DFT results

Compound & Space group & Case & Functional & V/N [Å3/atom] & measured \\
\hline
BaLaNiSbO6 & Cm & at 4 GPa & r2SCAN & 12.7 & - \\
Fe$_5$Ni$_6$Ge & Immm & - & r2SCAN & 11.3 & - \\
PdPtCu$_2$O$_4$ & P2/m & -2% uniaxial strain along [001] & MACE-MPA-0 (machine-learned potential) & 11.4 & - \\
C$_4$H$_4$N$_2$O$_3$ & P-1 & at 6 GPa & r2SCAN+D3(BJ) & 7.4 & C4H4N2O3 (P-1) at ambient pressure: volume 9.08 Å³/atom (150 K, diffraction) \\
Na$_3$PSe$_4$ & Pmn2$_1$ & - & PBEsol & 29.7 & - \\
Cd$_2$HgZn$_2$Se$_5$ & R3m & - & r2SCAN & 26.5 & - \\
LiYbGa & P-6m2 & - & r2SCAN & 21.1 & - \\
C12H8AgN5O3 & C2 & - & rVV10 & 10.8 & volume 11.46 Å³/atom (293 K, diffraction) \\
Co$_3$Si & Pm-3m & spins alternating (111) planes & PBEsol & 10.1 & - \\
CuAuSn & I4/mmm & +1.2% uniaxial strain along [100] & HSE06 & 18.3 & - \\
Cu2CdSiS4 & I-42m & - & r2SCAN & 19.1 & Cu2CdSiS4 (Pmn21): volume 19.24 Å³/atom (diffraction) \\
Si8H19AlCl2N2 & P2_1 & - & r2SCAN+D3(BJ) & 14.5 & - \\
CuTlS$_2$ & P-4m2 & - & PET-OMat-S (machine-learned potential) & 22.9 & CuTlS2 (I-42d): volume 21.87 Å³/atom (diffraction) \\
NiAu$_8$ & I4/mmm & +2% uniaxial strain along [100] & r2SCAN & 16.9 & - \\
LaNd$_2$SnO & P4/mmm & - & PBEsol & 23.6 & - \\
FeCo$_5$Zn$_2$ & I4/mmm & - & LDA & 10.7 & - \\
Ag$_7$Sn & Fmmm & - & r2SCAN+SOC & 18.0 & - \\
PoSe$_2$ & R-3m & +2% uniaxial strain along [1-100] & LDA & 27.4 & - \\
B3 MgSe & - & +1.5% biaxial strain in the (001) plane & PET-OMat-S (machine-learned potential) & 27.2 & - \\
BaSr2Co3O6 & C2 & - & r2SCAN+rVV10 & 15.4 & - \\
HfZr$_2$VTe$_8$ & P2/m & - & r2SCAN+rVV10 & 29.5 & - \\
Sr2BiPO6 & Cmc21 & - & MACE-MPA-0 (machine-learned potential) & 16.6 & - \\
LaSr$_3$Pd & I4mm & - & OFR2 & 42.9 & - \\
Cd$_4$MgHgBe$_2$Te$_8$ & Imm2 & - & PBEsol & 30.8 & - \\
Cu$_2$HgSiSe$_2$Te$_2$ & C2 & - & PBEsol & 24.8 & - \\
YLuAu$_6$ & Pmm2 & - & PBEsol & 18.8 & - \\
1T-Nb$_2$CS$_2$ & - & at 1 GPa & rev-vdW-DF2 & 15.7 & Nb2CS2 (P-3m1) at ambient pressure: volume 15.82 Å³/atom (diffraction) \\
Ti$_2$TaC & P6$_3$/mmc & at 5 GPa & r2SCAN & 13.9 & - \\
TaRu$_8$ & I4/mmm & - & PBEsol & 13.8 & - \\
AuCu & Pm-3m & +1.2% biaxial strain in the (001) plane & AM05 & 14.3 & unstrained AuCu (P4/mmm): volume 14.39 Å³/atom (diffraction) \\
TaP & I4$_1$md & -3% biaxial strain in the (100) plane & SCAN & 15.0 & - \\
In4Sb3Se & Pmm2 & - & r2SCAN & 27.8 & - \\